DFT results

compound & space group & case & method & remark & highest-frequency Γ mode without LO–TO splitting [cm^-1] & experimental value \\
\hline
InCo2Sb & P-6m2 & - & SevenNet-0 (machine-learned potential) & doubtful: it relaxed to a cell whose proportions differ from the given one's by over 8%; without LO-TO splitting & 196 & - \\
AlMg2Sr & P4/mmm & on the lattice of SrMg2Tl & PBEsol & without LO-TO splitting & 230 & - \\
AlN & - & sheet, -1.6% biaxial strain in its plane & PBE & without LO-TO splitting & 923 & - \\
Mg2ZnO3 & P-3m1 & - & AM05+U & without LO-TO splitting & 625 & - \\
ZrTiO4 & Cmmm & -0.75% uniaxial strain along [001] & PET-MAD-S 1.6+D3(BJ) (machine-learned potential) & without LO-TO splitting & 802 & unstrained ZrTiO4 (zirconium titanate, Zr/Ti disordered, Pbcn): highest zone-centre phonon = 790 cm⁻¹ (powder, Raman spectroscopy) \\
B2AlP2As & P3m1 & -1.2% uniaxial strain along [0001] & PBE & without LO-TO splitting & 755 & - \\
MoZrN2 & P-6m2 & - & PET-MAD-S 1.6 (machine-learned potential) & without LO-TO splitting & 628 & - \\
CuKH3 & I4/mcm & -1.2% uniaxial strain along [110] & r²SCAN & doubtful: the cells may differ in a second way, such as a distortion that only some of them made, so their differences needn't come from the stated change; without LO-TO splitting & 1659 & - \\
ZrMg2SiO6 & R3 & - & rigid-ion Morse (force field) & without LO-TO splitting & 839 & - \\
PdCoNi & I4mm & - & MACE-MPA-0 (machine-learned potential) & without LO-TO splitting & 231 & - \\
AgTh2 & I4/mcm & - & r²SCAN & without LO-TO splitting & 149 & - \\
InLu2N3 & Immm & - & PBE & without LO-TO splitting & 519 & - \\
ordered In0.5Al0.5P & R3m & on the lattice of GaAlP2 & PBEsol & without LO-TO splitting & 484 & - \\
B2 AlNi & - & - & PBE & without LO-TO splitting & 290 & - \\
Al4PSb2As & Pm & - & MACE-MPA-0 (machine-learned potential) & without LO-TO splitting & 383 & - \\
tetragonal TiPbO3 & - & - & PBEsol & without LO-TO splitting & 653 & highest zone-centre phonon = 626.8 cm⁻¹ (tetragonal perovskite, ceramic, 300 K, unpolarised Raman) \\